Calculated properties

Formula	Space group	System	experiment	Method	Remark	Result
PbSiCSn	P3m1	at 4.5 GPa	-	rev-vdW-DF2	-	unit-cell parameter a 3.292 Å; c 25.64 Å; ρ$_{calc}$ 7.577 g/cm³; mean nearest-neighbor separation 2.297 Å; minimum distance from Sn to its nearest neighbors 2.110 Å; largest Sn–ligand distance in the first coordination shell 3.522 Å
BaHfN$_{2}$	R3m	+2.4% biaxial (0001) strain at constant perpendicular cell length	unstrained BaHfN2 (P4/nmm): band gap = 2.17 eV (polycrystal, optical absorption edge)	DFT (PBEsol)	-	computed E$_{gap}$ 1.45 eV
t-ZrO$_{2}$	-	(001) biaxial strain, ε = -1%	unstrained ZrO2 (P42/nmc): volume = 11.16 Å³/atom (diffraction)	DFT (PBE)	-	cell volume per atom 11.4 Å³/atom
IrO2	P42/mnm	-3% biaxial strain in the (001) plane	-	DFT (PBE)	-	ε$_{zz}$ (z normal to the (001) plane) 1.869 %
ZrPI	-	two-dimensional crystal, strained +2% along both in-plane axes	-	DFT (PBEsol)	doubtful	electron affinity 4.79 eV
AlGaAs$_{2}$	Cm	-	-	DFT-LDA	-	cell volume per atom 22.4 Å³/atom
Al$_{3}$In	I4/mmm	(001) biaxial strain, ε = -1%	-	DFT-LDA	doubtful: the k-mesh, or the interpolation on it, may be too coarse; without LO-TO splitting	highest-frequency Γ mode without LO–TO splitting 250 1/cm
TaVMoO$_{8}$	Cm	-	-	DFT (PBEsol)	-	heat of formation -2.37 eV atom⁻¹
RbLi2CuO2	I4mm, no. 107	-	-	MACE-MPA-0 (machine-learned potential)	doubtful: it relaxed to a cell whose proportions differ from the given one's by over 8%	lowest zone-centre optic mode frequency (negative when imaginary) 27.67 1/cm
zincblende AlAs	F$\bar{4}$3m	uniaxial [001] strain of +1.5%	unstrained AlAs (F-43m): band gap = 2.17 eV (298 K)	PBE+D3(BJ)	-	computed E$_{gap}$ 1.39 eV
AgLiO	P4/mmm	-	-	DFT (PBEsol)	-	DOS near E$_{F}$ (about ±0.2 eV) 0.121 states/eV per atom; arithmetic mean of the Voigt and Reuss shear moduli 37.72 GPa; Hill-averaged Young's modulus 98.79 GPa; C$_{11}$ 152.8 GPa; C$_{12}$ 12.92 GPa; C$_{13}$ 39.30 GPa
Pb$_{2}$FeTaO$_{6}$	P4/mmm	-	-	DFT (PBE)	-	cell volume per atom 13.2 Å³/atom
GeBi$_{2}$Se$_{2}$Te$_{2}$	Imm2	-	-	DFT (PBE)	doubtful: it includes the strain energy of another functional's geometry	heat of formation -0.13 eV atom⁻¹
NiCuAl$_{4}$	P4/mmm	-	-	vdW-DF-cx	doubtful: the k-mesh, or the interpolation on it, may be too coarse	DOS near E$_{F}$ (about ±0.2 eV) 0.335 states/eV per atom
Ga$_{3}$Al$_{3}$As$_{5}$Sb	Cm	(001) biaxial strain, ε = -1%	-	PBE+D3(BJ)	-	cell volume per atom 23.6 Å³/atom
Ca$_{2}$FeNbO$_{6}$	P4/mmm	-	-	MACE-MPA-0 (machine-learned potential)	-	lowest zone-centre optic mode frequency (negative when imaginary) -94.60 1/cm